Calculated properties

Q: What does DFT (r2SCAN) give for Fe2Pd7 (Fmmm)?
A: The net spin moment is 1.02 μB/atom.

Task: estimate the HISS result for the (100) surface of ScFeSi (I4/mmm) (5.8 Å film).
Answer: net spin moment 0.62 μB/atom

Q: What does r2SCAN+SOC give for Fe1 Re4 Si3 (I4/mcm)?
A: The net spin moment is 0.26 μB/atom.

Task: estimate the DFT (r2SCAN) result for S1 Se3 Sn1 V1 (Pm).
Answer: net spin moment 0.17 μB/atom

Task: estimate the r2SCAN+SOC result for the (110) surface of gadolinium digermanate (Gd2Ge2O7) (C2/m) (5.5 Å slab).
Answer: net spin moment 1.27 μB/atom

Q: What does r2SCAN+rVV10 give for the Hf1 Mn2 P2(100) surface (I4/mmm) (3.8 Å slab)?
A: The net spin moment is 1.40 μB/atom.

Q: What does DFT-PBEsol give for a film with its surfaces parallel to the (10-11) planes of Fe4 Ni1 (~8 Å slab cut parallel to {733} of the cubic parent structure, with Mn occupying the outermost Fe sites)?
A: The net spin moment is 2.23 μB/atom.

Q: What does WC give for the Cu2 Fe1 Pt3(010) surface (Cmmm) (5.8 Å slab)?
A: The net spin moment is 0.70 μB/atom.

Task: estimate the DFT (r2SCAN) result for Ni1 Rh3 (Pm-3m).
Answer: net spin moment 0.63 μB/atom

Q: What does DFT (LDA) give for Co1 Cu4 Ni1 (Cm)?
A: The net spin moment is 0.27 μB/atom.

Q: What does PBEsol+D4 give for a two-dimensional (2D) nanosheet of Np1 Se3 (P21/m) (thickness 1 layer)?
A: The net spin moment is 0.75 μB/atom.

Task: estimate the hybrid DFT (HSE06) result for Co1 Ga1 Ru1 V1 (F-43m).
Answer: net spin moment 0.25 μB/atom
In experiments on Co1 Ga1 Ru1 V1 (alloy, Pm-3m), the saturation moment per atom is 0.21 μB (5 K, VSM magnetisation isotherm up to 40 kOe).

Task: estimate the DFT (r2SCAN) result for Co3 Cu1 (P-6m2).
Answer: net spin moment 1.34 μB/atom

Task: estimate the optB86b-vdW+SOC result for the Hg2 U1(11-20) surface (P6/mmm) (5.1 Å slab) (remark: doubtful: differences from other cells or methods may come from unequal k-meshes, smearings or other settings).
Answer: net spin moment 1.09 μB/atom

Q: What does DFT-PBEsol give for the 1T-Li2NiO2(0001) surface (14.8 Å slab)?
A: The net spin moment is 0.40 μB/atom.

Task: estimate the DFT (r2SCAN) result for the Fe1 Zn2(001) surface (Cmcm) (10.5 Å slab).
Answer: net spin moment 0.89 μB/atom